SrGeO₄H₂ (space group I4̄2d); r2SCAN; electric field gradient V_zz at Sr: 0.084 ×10²¹ V/m²; quadrupole asymmetry parameter for strontium: 0.00; absolute value of eQV_zz/h at the strontium nucleus: 0.620 MHz; highest Sr NQR frequency: 0.103 MHz; electric field gradient V_zz at Ge: -1.04 ×10²¹ V/m²; quadrupole asymmetry parameter for germanium: 0.00
C₁₂H₁₄N₂O₃S (space group P1̄); r2SCAN+rVV10; formation enthalpy: -0.20 eV atom⁻¹
Na₃MnCr₃Se₈ (space group R3̄m); r2SCAN; Curie temp.: 78 K; mean-field ordering temperature: 275 K; Weiss temperature: 271 K; energy width of the spin-wave spectrum: 100 meV; magnon stiffness constant D: 19 meV Å²; micromagnetic exchange stiffness: 0.27 pJ/m
copper chromium disulfide (space group R3m); r2SCAN; largest spin magnetic moment in an atom-centered sphere: 2.75 Bohr magnetons; vs experimental value: ordered moment 2.37 μB (for Cr, by neutron diffraction)
Pd₄Cu₃Te (space group Fmmm); r2SCAN; volume-normalized absorption cross section of a small nanosphere in water (400–700 nm): 19 μm²/μm³; volume-normalized absorption cross section of a small nanosphere in water (700–1350 nm): 4.6 μm²/μm³
CsRu(AsO4)2 (space group P-3); r2SCAN shifted to the HSE06 gap; index of refraction at 589 nm for light polarized perpendicular to the c-axis: 2.21; refractive index n in the crystallographic c direction at λ = 589 nm: 2.17
CaGa2I8 (space group C2/m); r2SCAN+rVV10; electron effective mass m* parallel to the reciprocal axis a*: 0.39 mₑ; m_e* along b: 0.78 mₑ; m_e* along c: 1.6 mₑ
AgGaSnS₄ (space group I4̄); r2SCAN+rVV10 shifted to the HSE06 gap; index of refraction at 589 nm for light polarized perpendicular to the c-axis: 2.66; refractive index n in the crystallographic c direction at λ = 589 nm: 2.61
Eu₂HI₂F (space group P4̄m2); r2SCAN+rVV10 shifted to the HSE06 gap; index of refraction at 589 nm for light polarized perpendicular to the c-axis: 2.12; refractive index n in the crystallographic c direction at λ = 589 nm: 2.08
Mg₆Rh₂Cu (space group P3̄m1); r2SCAN; reflectance at 450 nm: 56 %; reflectance at 550 nm: 51 %; reflectance at 633 nm: 53 %; reflectance at 650 nm: 54 %
CsRb₂PtO₄ (space group Immm); r2SCAN; electron DOS effective mass: 19 mₑ; effective conduction band density of states (300 K): 2.2e+21 per cm³; separation between the lowest conduction band and the next one of the same spin: 0.00 eV; m_h*: 23 mₑ; DOS effective mass m*_DOS (holes): 16 mₑ; N_v at 300 K: 1.7e+21 per cm³
Mg8Au2In (space group Imm2); r2SCAN; DOS at the Fermi level (SOC included): 0.30 per eV per atom
K3NpSb2Te6 (space group C2/m); r2SCAN+rVV10 shifted to the HSE06 gap; long-wavelength index of refraction: 3.06; high-frequency relative permittivity: 9.38; real part of the complex refractive index at 589 nm: 3.91; optical birefringence (λ → ∞): 0.378; optical anisotropy Δn (589 nm): 0.978; direct absorption onset at α = 1 μm⁻¹: 2.18 eV
Y₄Bi₂PSe (space group P2/m); r2SCAN+rVV10; reflectance at 450 nm: 38 %; reflectance at 550 nm: 33 %; reflectance at 633 nm: 32 %; reflectance at 650 nm: 33 %
ZnCrP2O7 (space group P-1); HSE06; calculated band gap: 4.28 eV
KAg₃Cl₄ (space group I4̄2m); r2SCAN + SOC; SOC-induced valence-band spin splitting: 0.00 meV; conduction-band spin splitting: 0.00 meV
C₁₉H₁₁Cl₂CuN₃OS₂ (space group P1̄); r2SCAN+rVV10; distance between the nearest carbon and hydrogen atoms: 1.08 Å; distance between the nearest carbon and nitrogen atoms: 1.33 Å; distance between the nearest carbon and oxygen atoms: 1.36 Å; closest C–C contact distance: 1.37 Å; distance between the nearest carbon and sulfur atoms: 1.71 Å; distance between the nearest copper and nitrogen atoms: 1.96 Å
Zr₂TiSnO₈ (space group P2); r2SCAN; effective mass of holes at an angle of 18° to [101]: 2.4 mₑ; b-axis hole mass m_h,b: 3.3 mₑ; effective mass of holes at an angle of 14° to [101̄]: 5.0 mₑ
BaAu₂Zn₆ (space group P4/mmm); r2SCAN; DOS at the Fermi level (SOC included): 0.33 per eV per atom
Fe₃Rh₂Pt (space group P4/mmm); r2SCAN; magnetic moment per atom: 0.00 Bohr magnetons per atom
RbGdZnSe3 (space group Cmcm); r2SCAN+rVV10; mean Bader basin volume V_Bader of Rb: 28.1 Å3; mean Bader basin volume V_Bader of Gd: 17.1 Å3; mean Bader basin volume V_Bader of Zn: 14.3 Å3; mean Bader basin volume V_Bader of Se: 37.0 Å3
Li₆CuB₄O₁₀ (space group P1); r2SCAN shifted to the HSE06 gap; long-wavelength index of refraction: 1.60; high-frequency relative permittivity: 2.57; real part of the complex refractive index at 589 nm: 1.62; optical birefringence (λ → ∞): 0.145; optical anisotropy Δn (589 nm): 0.157; Abbe number (ν_d): 53
AcH₂At (space group P3̄m1); r2SCAN+rVV10; conduction-band effective mass parallel to the ab plane: 0.80 mₑ; m_e* along c: 0.68 mₑ
ZrTi7N8 (space group Fm-3m); r2SCAN; unscreened Drude plasma frequency ħω_p: 7.22 eV; lowest-energy plasmon: 2.75 eV; width of the transparent region above the plasmon frequency: 0.00 eV; −Re(ε)/Im(ε) at a wavelength of 633 nm: 4.1; solar energy absorption of an opaque layer: 23 %; visible light transmittance of a 10 nm film: 72 %